Simulation summary

* Cd6GeTe8 (P-42m): r²SCAN+rVV10 calculated least direct gap 1.02 eV
* BiSbS3 (Pnma): HSE06+D3 calculated least direct gap 1.62 eV, calculated band gap with spin-orbit coupling 1.28 eV, density 6.09 g/cm³, energy above competing phases 2 meV/atom
* Mg6TiO8 (C2): HSE calculated least direct gap 4.86 eV, density 3.61 g/cm³, energy above competing phases 25 meV/atom
* Cs2HgRu(CN)6 (Fm-3m): HSE calculated least direct gap 5.55 eV, calculated band gap with spin-orbit coupling 5.39 eV
* layered hexagonal MgMoN2: HSE calculated least direct gap 2.38 eV
* chalcopyrite ZnSnAs2 (I-42d): HSE calculated least direct gap 0.67 eV, calculated band gap with spin-orbit coupling 0.56 eV, density 5.44 g/cm³, energy above competing phases -84 meV/atom; vs measured: band gap 0.73 eV (chalcopyrite, 300 K), band gap 0.7 eV, density 5.53 g/cm³ (298 K, pycnometry)
* K2HfO3 (Cmcm): r²SCAN calculated least direct gap 4.20 eV
* Ga2TeSe (P63mc): HSE calculated least direct gap 1.24 eV, calculated band gap with spin-orbit coupling 1.15 eV; vs measured: GaTe0.5Se0.5 (alloy, monoclinic, C2/m): band gap 1.8 eV (nanostructure, photoluminescence)
* Be4ZrN4 (C2/c): HSE calculated least direct gap 3.12 eV
* Y4As2Se3 (P-3m1): HSE calculated least direct gap 1.96 eV, calculated band gap with spin-orbit coupling 1.03 eV
* Bi12In19IrO48 (P-1): r²SCANh calculated least direct gap 2.34 eV, calculated band gap with spin-orbit coupling 2.04 eV, density 7.99 g/cm³, energy above competing phases 100 meV/atom
* Rb3PbLa4Ta5O21 (P21/m): HSE calculated least direct gap 5.10 eV